## tetragonal VCuAl (P4/nmm)
DFT-r2SCAN results
unit cell dimension a: 3.065 angstrom
lattice parameter c: 8.442 angstrom
density: 5.923 g/cm3
average nearest-neighbor distance ⟨d_NN⟩: 2.506 angstrom

## W4GeSi7 (Pmm2)
DFT-PBEsol results
lowest zone-centre optic mode frequency (negative when imaginary): 128.6 1/cm
electron-phonon coupling constant λ: 0.099
electron mean free path λ (300 K): 37.75 nm

## tetragonal SiS2 (I-42d), +0.5% uniaxial strain along [100]
DFT-PBEsol results
elastic strain energy: 0.052 meV per atom
uniaxial tensile stress (negative in compression): 0.160 GPa

## tetragonal CaRh2GaSi (I4mm)
optB88-vdW results
density of electronic states g(E) within roughly 0.2 eV on either side of the Fermi level: 0.422 states/eV per atom

## Ca2LaS3 (P-3m1)
DFT-r2SCAN results
lowest zone-centre optic mode frequency (negative when imaginary): 105.2 1/cm

## RuB2-type OsB2, biaxially strained by +2% in the (001) plane
PET-OMat-S (machine-learned potential) results
V/N: 10 A^3/atom
experiment: unstrained OsB2 (Pmmn): volume = 9.14 Å³/atom (diffraction)

## rhombohedral Cu3Sn2S2 (R-3m)
DFT-HSE06 results
density of electronic states g(E) within roughly 0.2 eV on either side of the Fermi level: 0.356 states/eV per atom

## cubic V3In (Pm-3n)
DFT-PBEsol results
density of electronic states g(E) within roughly 0.2 eV on either side of the Fermi level: 1.948 states/eV per atom
c11: 191.2 GPa
c12: 156.2 GPa
c44: -14.72 GPa

## tetragonal Y2AgCu3 (P4mm)
DFT-PBEsol results
calculated E_g: 0.0 eV

## trigonal InGa3P4 (P3m1), biaxially strained by -2.4% in the (10-10) plane
DFT (LDA) results
elastic strain energy: 14.05 meV per atom
average of the two in-plane principal stresses (tension taken as positive): -4.457 GPa

## rhombohedral Ag5Pb (R32)
DFT-r2SCAN results
remark: without LO-TO splitting
top zone-centre optical mode: 142 1/cm

## CsCl-type CoSi, +1% [001] uniaxial strain
DFT-r2SCAN results
remark: without LO-TO splitting
top zone-centre optical mode: 290 1/cm
experiment: unstrained CoSi (B20 cubic, P213): highest zone-centre phonon = 423.4 cm⁻¹ (single crystal, 40 K, inelastic neutron scattering)